Compound	Space group	Case	Theory	Result	experimental value
GaAl2As3	P3m1	-	SevenNet-0 (machine-learned potential)	mean atomic volume 23.6 Å³/atom	-
Ge$_2$ZrTiO$_6$	Pmm2	-	DFT (PBEsol)	lattice parameter along the a axis 3.850 Å; cell parameter along the b axis 7.643 Å; unit-cell parameter c 4.421 Å; crystallographic density D$_x$ 4.854 g/cm³; average nearest-neighbour interatomic distance 1.944 Å; minimum first-shell distance around Ti 1.710 Å	-
rock-salt AgF	Fm-3m	-	PET-OMat-S (machine-learned potential)	mean atomic volume 15.8 Å³/atom	volume 14.89 Å³/atom (diffraction)
ZnIn2GeO6	I4/m	-	r2SCAN+rVV10	electron effective mass 0.28 m_0	-
S	P3$_1$21	-	r2SCAN meta-GGA	mean atomic volume 27.1 Å³/atom	S (Fddd): volume 25.76 Å³/atom (298 K, diffraction)
Ti$_2$SiN	R$\bar{3}$m	-	WC	electronic DOS in a window of about ±0.2 eV centered on the Fermi energy 0.661 states/eV per atom; average Fermi velocity 4.053 10⁵ m/s	-
NiAs-type TiAs	-	-	PET-OMat-S (machine-learned potential)	mean atomic volume 17.8 Å³/atom	-
Fe2CoNi5	Pmmm	-0.8% biaxial strain in the (100) plane	MEAM (force field)	mean atomic volume 11.2 Å³/atom	-